Formula; Space group; System; experiment; Functional; Remark; Result
tungsten digermanide; #139; -; -; r2SCAN+SOC; -; "density of states within about 0.2 eV of the Fermi level 0.216 states/eV per atom; mean Fermi velocity 4.537 10⁵ m/s"
Mg3AuRh4; #141; -; -; BEEF-vdW; -; calculated band gap 0.00 eV
Ag8Sn3; C2/m; -; -; DFT-LDA; -; density of states within about 0.4 eV of the Fermi level 0.307 states/eV per atom
HgSrBaP2; #36; -; -; GLLB-SC; -; hole mass (harmonic mean over directions) 0.327 m_e
silver antimony sulfide; #166; -; AgSbS2 (C2/c): volume 23.17 Å³/atom (diffraction); GGA-PBEsol; -; volume 20.3 Å³ per atom
Mn2Ge; P63/mmc; +0.75% biaxial strain in the (0001) plane; -; GGA-PBEsol; -; "lattice constant a 4.142 Å; lattice constant c 4.970 Å; density 8.207 g/cm³; mean distance to the nearest neighbour 2.423 Å; shortest distance from Mn to its first shell of neighbours 2.392 Å; longest distance from Mn to its first shell of neighbours 2.695 Å"
CuCo3CaB; #191; +1.5% biaxial strain in the (0001) plane; -; PBEsol+DMFT; -; calculated band gap 0.00 eV
BiCsSSe; #160; -1.6% biaxial strain in the (0001) plane; -; GGA-PBEsol; -; calculated smallest direct gap 1.570 eV
Y3C2; R-3m; on the lattice of Y3O2; -; r²SCAN; -; calculated band gap 0.00 eV
Fe3YPb2O8; #123; -; -; r²SCAN; -; "density 7.489 g/cm³; mean distance to the nearest neighbour 2.072 Å; lattice constant a 3.861 Å; lattice constant c 11.88 Å; mean distance from the Pb site to its 12 nearest neighbours 2.904 Å"
tetragonal yttrium dicarbide; -; +1% uniaxial strain along [110]; unstrained YC2 (I4/mmm): volume 13.95 Å³/atom (diffraction); PET-OMat-S (machine-learned potential); -; volume 14.1 Å³ per atom
ZrSnO3; #99; -; -; GGA-PBEsol; -; mean electron mass 0.33 electron masses
Co7Ge; #225; -; -; r²SCAN; -; net moment 1.47 μB per atom
VTi3S3Se5; #156; on the lattice of Mo3VS3Se5; -; rev-vdW-DF2; -; "mean distance to the nearest neighbour 2.466 Å; mean distance from the Ti site to its 6 nearest neighbours 2.506 Å"
Sn2Cu3NiCo2; #6; -; -; SevenNet-0 (machine-learned potential); -; bulk modulus 129 GPa
SnCoMg; #129; -; -; r²SCAN; doubtful; volume 18.4 Å³ per atom
ZnFe2Co; #99; -; -; GGA-PBEsol; -; calculated band gap 0.00 eV
V12Cr2SiGe; Fm-3; -; -; PET-OMat-S (machine-learned potential); -; "longitudinal speed of sound in a polycrystal 6.787 km/s; transverse speed of sound in a polycrystal 3.464 km/s; elastic Debye temperature 489.9 K"
AlSc3Se3S3; #146; -; -; PBE0; -; calculated band gap 2.83 eV
Hf4Ru5Zn; P4/mmm; -; -; r²SCAN; -; volume 16.2 Å³ per atom
Cu2SiSe3; Cc; -; -; PET-OMat-S+D3(BJ) (machine-learned potential); -; volume 20.4 Å³ per atom
CuRu9Fe2; #123; -; -; GGA-PBEsol; -; volume 12.7 Å³ per atom
ScZrC4; #191; -; -; HSE; -; bulk modulus 270 GPa
CrCa2I6; #162; at 1 GPa; -; HSE; -; net moment 0.44 μB per atom